formula, space group, system, theory, remark, result, experiment
B2 ScAg, Pm-3m, -, LAK, -, mean atomic volume 21.1 Å^3/atom, volume 19.86 Å³/atom (diffraction)
BiVO2(SeO3)2, #14, -, r²SCAN0, -, calculated min. direct gap 4.85 eV, -
uvarovite (Ca3Cr2Si3O12), -, -, vdW-DF3-opt2, -, c33 295 GPa; c44 80.2 GPa; c66 80.2 GPa, "C44 84 GPa (uvarovite, garnet, single crystal, 298 K)"
Fe2Ge3, P-4c2, -, r²SCANh, -, unit-cell parameter a 5.636 Å; c 9.073 Å, "a = 5.585, c = 8.94 Å"
AgInTe2, I-42d, -, revTPSS, -, mean atomic volume 33.8 Å^3/atom, volume 33.02 Å³/atom (diffraction)
SmScO3 (samarium scandate), #62, -, optB86b-vdW, -, bulk modulus B_0 172 GPa, -
PbF2, Fm-3m, -, PBE0, -, calculated band gap 6.46 eV, "band gap 5.0 eV (CaF2 type, approximate)"
zero-dimensional perovskite Cs4PbBr6, R-3c, -, revPBE, -, top Γ-point phonon frequency ν_max with the long-range dipole-dipole (LO-TO) correction 112 1/cm, -
Laves phase CsBi2, #227, -, vdW-DF3-opt2, -, unit-cell parameter a 9.687 Å, a = 9.76 Å (C15 Cu2Mg type)
NdScO3, Pnma, on the r2SCAN structure, HISS, 4f levels left out, calculated band gap 7.06 eV, "NdScO3 (Pnma): band gap 5.52 eV (film, ellipsometry)"
wolframite nickel tungstate, -, -, r2SCAN, -, mean atomic volume 10.6 Å^3/atom, volume 10.65 Å³/atom (diffraction)
alpha-arsenic, -, -, r2SCAN, it relaxed far from the starting structure, mean atomic volume 28.4 Å^3/atom, "volume 21.33 Å³/atom (78 K, diffraction)"